First-principles data

crystal  symmetry  functional  V/N [Å³/atom]  observed
tetragonal HfTaN  #129  MACE-MPA-0 (machine-learned potential)  14  -
tetragonal Ni7Al  #139  EAM (force field)  11  -
hexagonal Sc6MnAs2  #189  GGA-PBEsol  19  -
orthorhombic TaW3Mo  #42  HSE  16  -
cubic TiMn4Al  #216  PET-OMat-S (machine-learned potential)  12  -
orthorhombic Li3AgO4  #47  r²SCAN  12  -
monoclinic potassium tetrafluoromanganate(III)  #14  r2SCAN+rVV10  14  volume = 14.23 Å³/atom (diffraction)
tetragonal HoRu2Si2  #139  GGA-PBEsol  16  volume = 16.37 Å³/atom (diffraction)
monoclinic CsKAs2F8  #5  GGA-PBEsol  19  -
tetragonal TaSiGe2  #115  PET-OMat-S (machine-learned potential)  23  -
monoclinic Be2Mg4TeSe2S3  #8  HSE  22  -
SrSn2Te3  P-3m1  HSE  34  -
cubic potassium hexafluorogermanate  #225  HSE  16  K2GeF6 (P-3m1): volume = 14.13 Å³/atom (diffraction)
tetragonal CsCuF3  #140  HSE03  17  -
KNbO3  R-3  SevenNet-0 (machine-learned potential)  16  KNbO3 (P4mm): volume = 12.98 Å³/atom (diffraction)
MgAgCl3  R-3  GGA-PBEsol  22  -